Simulation summary

Task: estimate the r2SCAN+rVV10 result for HgGeSe (space group C2/m).
Answer: V/N 26.8 Å3/atom

Task: estimate the r2SCAN meta-GGA result for AuPF6 (space group Fm-3m).
Answer: V/N 17.6 Å3/atom

Q: What does r2SCAN meta-GGA give for MgGa2P2 (space group P63/mmc)?
A: The V/N is 19.2 Å3/atom.

Q: What does r2SCAN+rVV10 give for Cs2RbUSe4 (space group P2/m)?
A: The V/N is 36.7 Å3/atom.

Q: What does r2SCAN meta-GGA give for UOs3B2 (space group P6/mmm)?
A: The V/N is 13.2 Å3/atom.
Experimentally, it has a volume of 13.10 Å³/atom (diffraction).

Task: estimate the r2SCAN+rVV10 result for PaSeBr2 (space group P21/m).
Answer: V/N 34.3 Å3/atom

Task: estimate the r2SCAN meta-GGA result for ordered Mg0.5Zn0.5WN2 (space group P-3m1).
Answer: V/N 9.9 Å3/atom

Q: What does r2SCAN meta-GGA give for Ti2Au3 (space group P4/nmm)?
A: The V/N is 16.9 Å3/atom.